With r²SCAN, we obtain for CuHgZnGaSeS3 [P1] a shear modulus of 29 GPa and a Young's modulus of 76 GPa. With r2SCAN+rVV10, we obtain for NaThS2 [R-3m] a magnetic moment of 0.00 μB/atom. With r²SCAN, we obtain for a (001)-oriented surface of PdPtSe2 [Pmmm] a surface energy of 0.40 J/m2. Calculations on Be3SiAs2Se2 [P-4m2] with r²SCAN yield a calculated band gap of 1.72 eV. Calculations on W4Mo3Te6S8 [P-3] with DD-r2SCANH with spin-orbit coupling yield an excess of the least direct gap over the band gap by DD-r2SCANH of 0.00 eV. Calculations on KSr2Hg2V3O12 [I41/acd] with r²SCAN yield a magnetic moment of 0.00 μB/atom. Calculations on La2YC2 [P-3m1] (spin-orbit: if heavy) with r²SCAN yield a phonon-limited resistivity at 300 K along the best direction in r2SCAN, with any correction for spin-orbit coupling of 44.56 μΩ cm, a ratio of the highest to the lowest resistivity by direction in r2SCAN, with any correction for spin-orbit coupling of 2.30, a phonon-limited resistivity at 77 K by Ziman's formula in r2SCAN, with any correction for spin-orbit coupling of 6.05 μΩ cm, a rise of the phonon-limited resistivity with temperature at 300 K in r2SCAN, with any correction for spin-orbit coupling of 0.414 % per K, a Drude lifetime of the electrons at 300 K in r2SCAN, with any correction for spin-orbit coupling of 16.4 fs and a plasma energy in r2SCAN, with any correction for spin-orbit coupling of 2.33 eV. With r²SCAN, we obtain for Zn3MoO6 [R3] a volume of 10.8 Å³/atom. With r²SCAN, we obtain for Na4GaVO4 [R-3m] a magnetic moment of 0.00 μB/atom. Calculations on ZrSnTe3 [Pnma] with strained cells' levels (r2SCAN, without spin-orbit coupling) yield a holes' deformation potential of 1.3 eV. Calculations on a (130)-oriented surface of BaPd4Sb4 [I4/m] with r²SCAN yield a surface energy of 0.42 J/m2. Experiment gives LuOBr (P4/nmm) a volume of 19.73 Å³/atom (293 K, diffraction). Calculations on LuOBr [P4/nmm] with r2SCAN+rVV10 yield a volume of 19.4 Å³/atom. With r2SCAN+rVV10, we obtain for Ag2In2TeSe3 [C2] a magnetic moment of 0.00 μB/atom. With HSE, we obtain for AlSiCN [P3m1] a calculated band gap of 4.43 eV. When LiInTe2 (tetragonal, I-42d) is measured, the static permittivity is 7.9. Calculations on LiInTe2 [Pmc21] with r2SCAN+rVV10 yield a static dielectric constant of 9.0. Calculations on Li19Cu2Zn3Si8 [P-4] with r²SCAN yield a least plasma energy over polarisations of 4.52 eV, a ratio of the second-greatest to the greatest of the three principal plasma energies of 0.98, a share of sunlight that a flat surface absorbs of 42 %, a transmittance of daylight through a film 10 nm thick of 79 %, a plasmonic quality −ε1/ε2 at 633 nm of 0.00 and a reflectance at 633 nm of 5 %. Calculations on CoAl3O6 [R3] (temperature: 300, mass of: Co, mass: 69.7) with Boltzmann equation in the hybrid HSE06, with Co's mass set to 69.7 yield a mean lattice thermal conductivity at 300 K by the Boltzmann equation in HSE06, with one element's mass changed of 34.39 W/(m K), a lattice thermal conductivity in its best direction at 300 K by the Boltzmann equation in HSE06, with one element's mass changed of 36.07 W/(m K), a lattice thermal conductivity in its worst direction at 300 K by the Boltzmann equation in HSE06, with one element's mass changed of 33.54 W/(m K), a ratio of the best direction's lattice thermal conductivity to the worst's at 300 K by the Boltzmann equation in HSE06, with one element's mass changed of 1.08, a mean lattice thermal conductivity with one isotope of each element at 300 K by the Boltzmann equation in HSE06, with one element's mass changed of 34.41 W/(m K) and a mean width of the phonons, as a share of their frequency, at 300 K by the Boltzmann equation in HSE06, with one element's mass changed of 0.60 %. Calculations on MgTiSb2O8 [Immm] (temperature: 300, grain: 20) with HSE yield a lattice thermal conductivity along c at 300 K by the Boltzmann equation in HSE06 of 26.63 W/(m K). With r²SCAN, we obtain for CsHgGaTe3 [C2/c] a bulk modulus of 21 GPa. Calculations on ScZr2Nb5Cu4 [P4/mmm] (spin-orbit: if heavy) with isotropic Eliashberg theory in r2SCAN yield a superconducting temperature by isotropic Eliashberg theory of 8.7 K. With r2SCAN+rVV10, we obtain for RbCu2I3 [Cmcm] a formation energy of -0.69 eV/atom. Calculations on Ba3Cu2O5 [Immm] with r2SCAN+U yield a shear modulus of 47 GPa and a Young's modulus of 121 GPa. Calculations on HgV2O6 [Pbca] with DD-RSH-CAM with spin-orbit coupling yield a calculated band gap of 4.22 eV. With r²SCAN, we obtain for a (110)-oriented surface of Fe3Pt [Fm-3m] a work function of 4.88 eV.